First-principles data

defect chalcopyrite manganese thiogallate by HSE06 hybrid DFT => calculated energy band gap 3.26 eV; vs experiment: band gap 3.47 eV (single crystal, in the basal plane, spectroscopic ellipsometry)
ZrSrBaS4 (P21/m, #11) by DFT (PBEsol) => lowest ω_opt(Γ) (< 0 if imaginary) -68.66 cm^-1, average high-frequency dielectric constant 5.240, directionally averaged long-wavelength refractive index 2.289